Crystal & Space group & System & Method & Remark & Result & measured \\
\hline
ordered Sn$_{0.5}$Ge$_{0.5}$F$_2$ & P2$_1$ & - & HSEsol & - & calculated band gap E$_g$ 4.71 eV & - \\
silver aluminum ditelluride & R$\bar{3}$m & - & DFT-PBE & doubtful & DOS within ~0.4 eV of E$_F$ 0.337 states/eV per atom & - \\
Nb$_2$PdS$_6$ & C2/m & nanosheet, 2-layer slab & DFT (LDA) & - & DOS within ~0.2 eV of E$_F$ 0.166 states/eV per atom & - \\
VWSeS$_3$ & - & nanosheet & DFT-PBE & doubtful: it includes the strain energy of another functional's geometry & ΔE$_{mix}$ vs. isostructural 2D WVS$_4$ and 2D WVSe$_4$ 1.583 meV/atom & - \\
Ca$_3$BN$_3$(110) slab & P4/mmm & 12.6 Å slab & PBE0@PBE & - & ionization potential 3.88 eV & - \\
MoWTaTi(010) slab & Cmm2 & 6.8 Å slab & DFT (LDA) & - & DOS within ~0.2 eV of E$_F$ 1.219 states/eV per atom & - \\
Cd$_4$Mg$_2$SeTe$_5$ & Cm & - & DFT-PBEsol & - & hole eff. mass (directional harmonic avg.) 0.272 m_0; ΔE$_{mix}$ vs. Cm Cd$_6$SeTe$_5$ and Cm Mg$_6$SeTe$_5$ 4.813 meV/atom & - \\
TiHf$_2$S$_6$ & C2/m & neutral missing Hf atom, 27-atom supercell & r2SCAN+D3(BJ) & - & mean outward displacement of first-shell atoms from the defect site -0.074 Å; maximum change in position of a host atom 0.196 Å & - \\
MnSr$_2$O$_4$(001) slab & I4/mmm & 18.8 Å slab & AM05 & not the ground state & magnetization M 0.43 Bohr magnetons per atom & - \\
Nb$_2$TaZrN$_4$ & P3m1 & - & DFT (r2SCAN) & - & DOS within ~0.4 eV of E$_F$ 0.242 states/eV per atom & - \\
ordered Hf$_{0.5}$Ti$_{0.5}$N(11$\bar{2}$0) slab & P$\bar{6}$m2 & 7.5 Å slab & DFT (LDA) & - & DOS within ~0.2 eV of E$_F$ 0.610 states/eV per atom & - \\
ordered Al$_2$P$_{0.5}$Sb$_{0.5}$Bi(11$\bar{2}$0) slab & P3m1 & 8.7 Å slab & DFT-PBE & - & ionization potential 4.71 eV & - \\
NiMgH$_2$ & P4/mmm & Zn-on-Ni substitution, doped with 12.5% zinc, biaxially strained by +1% in the ordered crystal's own (001) plane & DFT-PBEsol & - & cell length a 3.285 Å; unit-cell edge length c 3.271 Å; mean dopant–neighbour distance over the 4 closest atoms 1.867 Å; change in average atomic volume 4.716 % & - \\
Bi$_2$P$_2$Te$_2$S & P2/m & - & SevenNet-l3i5 (machine-learned potential) & doubtful: it relaxed to a cell whose proportions differ from the given one's by over 8% & maximum phonon frequency at Γ (simulation cell) 527.1 cm⁻¹ & - \\
nickeline (nickel monoarsenide) & - & (11$\bar{2}$0) surface plane, 7.2 Å slab & DFT-PBE & - & work function Φ 4.90 eV & - \\
W2MoS6 & Cm & neutral S vacancy (site 5 of 6), 36-atom cell & rVV10 & - & mean outward displacement of first-shell atoms from the defect site -0.022 Å; maximum change in position of a host atom 0.092 Å & - \\
Pb3S2Se & P-3m1 & (10-10) surface, 3.7 Å film & HSE03 & - & ionization potential 4.58 eV & - \\
zinc-blende gallium monophosphide(110) slab & - & 7.7 Å slab & DFT-PBEsol & - & ionization potential 5.35 eV & ionisation energy = 5.98 eV (single crystal, (110) face, 1x1 surface) \\
Td-tungsten(IV) telluride & - & nanosheet, 2-layer slab & DFT-PBE & - & work function Φ 4.35 eV & WTe2 (Pmn21): work function = 4.9 eV ((001) face, laser ARPES) \\
PtSnTe$_4$ & P2/m & neutral Sn-on-Pt antisite defect, 24-atom host supercell, chemical potentials taken from the elemental phases & r2SCAN+rVV10 & doubtful: it includes the strain energy of another functional's geometry & formation energy E$_f$ 1.24 eV & - \\
boron nitride & P$\bar{6}$m2 & nanosheet, 1L & PW91 & - & conduction-band effective mass 0.94 m_0 & - \\
ordered As$_2$S$_{1.5}$Se$_{1.5}$ & Cm & nanosheet, 3-layer slab & PET-OMat-S+D3(BJ) (machine-learned potential) & - & cleavage energy 0.49 J/m2 & - \\
AlGaO$_3$ & R32 & neutral missing Al atom, 40-atom host supercell, chemical potentials taken from the elemental phases & SevenNet-0+D3(BJ) (machine-learned potential) & - & formation energy E$_f$ 11.93 eV & - \\
CdHgSTe & P3m1 & (11-20) surface, 8.7 Å film & PBE+D3(BJ) & - & ionization potential 5.41 eV & - \\